First-principles data

With DFT-r2SCAN, we obtain for zinc blende cadmium selenide a polycrystalline longitudinal sound velocity of 3.629 km/s, a polycrystalline shear wave velocity of 1.666 km/s and a ΘD (elastic) of 182.4 K. In the lab, CdSe (P63mc) shows a longitudinal speed of sound of 3.68 km/s (polycrystal, 295 K, ultrasonic pulse-echo) and a Debye temperature of 180 K. In the lab, CdSe (hexagonal, class 6mm, P63mc) shows a transverse speed of sound of 1540 m/s, or 1.54 km/s (piezoelectrically stiffened shear mode v4D).
With MACE-MPA-0 (machine-learned potential), we obtain for PbSnCdCa4 [#160] ((1+1) SL) a ΘD (elastic) of 221.2 K.
With DFT-HSE06, we obtain for CoRhIn4 [Pmmm] (1 + 1 superlattice) an electronic DOS in a window of about ±0.4 eV centered on the Fermi energy of 0.399 states/eV per atom.
With PET-OMat-S (machine-learned potential), we obtain for UNi4Sn [F-43m] an average volume per atom of 14.4 A^3/atom.
With DFT-PBEsol, we obtain for GaAlCuAgSe2Te2 [#5] ((1+1) SL) a harmonic average of the effective mass of holes over crystal directions of 0.173 m_0.
Calculations on Ir5Co5W2 [#47] ((1+1) SL) with OFR2 yield an electronic DOS in a window of about ±0.4 eV centered on the Fermi energy of 0.960 states/eV per atom, a spin polarization ratio near the Fermi energy of -1.32 % and a maximum atom-resolved spin moment of 0.694 Bohr magnetons.
Calculations on Ag2AsPSe2 [#31] ((2+2) SL) with DFT-r2SCAN (remark: doubtful: the average over energy may be far from the value at the Fermi level itself, and can even change the other way) yield an electronic DOS in a window of about ±0.4 eV centered on the Fermi energy of 0.135 states/eV per atom.
Calculations on PbSnIn4Zn2Sr2 [#99] ((2+2) SL) with PET-OMat-S (machine-learned potential) yield an average volume per atom of 28.1 A^3/atom.
Calculations on Rh4ZrY3 [#123] with MS0 yield an electronic DOS in a window of about ±0.4 eV centered on the Fermi energy of 0.524 states/eV per atom.
With MACE-MPA-0 (machine-learned potential), we obtain for Cu2NiCoNbTi [#164] ((2+2) SL) a heat of formation of -0.09 eV atom⁻¹.
With DFT-PBEsol, we obtain for In2Ga2PN2Sb [C2] (1 + 1 superlattice) an average volume per atom of 18.9 A^3/atom.
With DFT-HSE06, we obtain for CaSrNa2Sb2 [#115] ((3+3) SL) a harmonic average of the effective mass of holes over crystal directions of 2.695 m_0.